Simulation summary

crystal & space group & case & theory & remark & result & experimental value \\
\hline
SrOsF6 & R-3m & - & HSE06 & - & effective mass of electrons 5.67 m₀ & - \\
Si2SO3 & C2, no. 5 & C2 ordering, 54% unlike pairs & DSH & - & computed band gap 7.92 eV & - \\
CH5NS2 & Pc & at 4 GPa & rVV10 & - & atomic volume 10.8 Å3/atom & - \\
Nb6InSn & Pm-3 & - & PBEsol & - & computed band gap 0.00 eV & - \\
HfZrVS6 & Cm & spins ferromagnetic & rVV10 & - & formation energy -1.40 eV per atom & - \\
RbN3 & R-3m, no. 166 & - & LDA & without LO-TO splitting & highest Γ-point phonon frequency 2180 cm⁻¹ & RbN3 (I4/mcm): highest zone-centre phonon = 2008 cm⁻¹ (infrared) \\
FeLiNa2H6 & P-3m1, no. 164 & - & MACE-MPA-0 (machine-learned potential) & - & lowest ω_opt(Γ) (< 0 if imaginary) 123.5 cm⁻¹ & - \\
Ru4Ti3Mg & R-3m, no. 166 & under biaxial strain of +2% in the (0001) plane, other dimensions fixed & HSE06 & - & computed band gap 0.00 eV & - \\
C12H8O2S & C2/c, no. 15 & external pressure of 1 GPa & rVV10 & - & atomic volume 9.7 Å3/atom & C12H8O2S (C2/c) at ambient pressure: volume = 10.61 Å³/atom (173 K, diffraction) \\
Ge2BiSc3Te8 & Pm, no. 6 & +1% strain applied along the [010] axis & rev-vdW-DF2 & - & total energy per atom referenced to zero strain 0.501 meV/atom; uniaxial stress (tension positive) 0.554 GPa & - \\
PbNa2I4 & Imma, no. 74 & - & HSE06 & - & atomic volume 39.0 Å3/atom & - \\
Cu4CdSi2S7 & C2 & - & LDA & - & computed minimum vertical band gap 1.062 eV & - \\
CdCuAgSiTe4 & I-4, no. 82 & under biaxial strain of +1.6% in the (001) plane & r²SCAN+D3(BJ) & - & computed minimum vertical band gap 0.568 eV & - \\
Cd7MgSeTe7 & Pmm2, no. 25 & - & r2SCAN & - & effective mass of electrons 0.11 m₀ & - \\
AlW2Ta & Fm-3m, no. 225 & - & r2SCAN & - & formation energy 0.13 eV per atom & - \\
Zn4HgCd3Te8 & R3m, no. 160 & - & Stillinger-Weber (force field) & - & atomic volume 31.0 Å3/atom & - \\
CrZr3Si4C8 & P1, no. 1 & - & SevenNet-l3i5 (machine-learned potential) & - & Hill-averaged shear modulus GH 59.85 GPa; Hill Young's modulus EH 161.7 GPa; ν (Hill average) 0.351; longitudinal acoustic velocity (polycrystalline average) 7.662 km/s; transverse elastic wave velocity in the polycrystal 3.670 km/s; θD from the mean sound velocity 529.8 K & - \\
Sn2STe & R-3m, no. 166 & - & LDA & - & formation energy -0.38 eV per atom & - \\
GaNi2Mg & Pm-3m, no. 221 & - & HSE06 & doubtful: it includes the strain energy of another functional's geometry & relative energy vs. Fm-3m ordering 4.612 meV/atom & - \\
Cu2MgSrAs2 & P-3m1, no. 164 & - & WC & doubtful: it includes the strain energy of another functional's geometry & formation energy -0.60 eV per atom & - \\
PtCoCa2N & P4/mmm, no. 123 & - & HSEsol & - & computed band gap 0.00 eV & - \\
CoMn4Hf5 & P4/mmm, no. 123 & - & MACE-MPA-0 (machine-learned potential) & - & bulk modulus B 133 GPa & - \\
YScCu2O4 & P-3m1 & - & PBEsol & - & lowest ω_opt(Γ) (< 0 if imaginary) 42.87 cm⁻¹; average ε∞ 5.552; direction-averaged n(0) 2.356; optical birefringence (extraordinary minus ordinary) -0.148 & - \\
Ba3IrO6 & Fm-3m & - & PBEsol & - & formation energy -2.05 eV per atom & - \\